{"compound": "Ag3O", "space_group": "P-31m, trigonal", "method": "r2SCAN", "volume [Å³/atom]": 15.3, "measured": "volume 15.16 Å³/atom (diffraction)"}
{"compound": "La3HfPd12", "space_group": "Im-3m", "method": "r2SCAN", "volume [Å³/atom]": 17.8}
{"compound": "Nb4WSe10", "space_group": "R3m", "method": "r²SCAN+rVV10", "volume [Å³/atom]": 22.1}
{"compound": "NbLaSi", "space_group": "P4/nmm, tetragonal", "method": "rev-vdW-DF2", "volume [Å³/atom]": 22.6}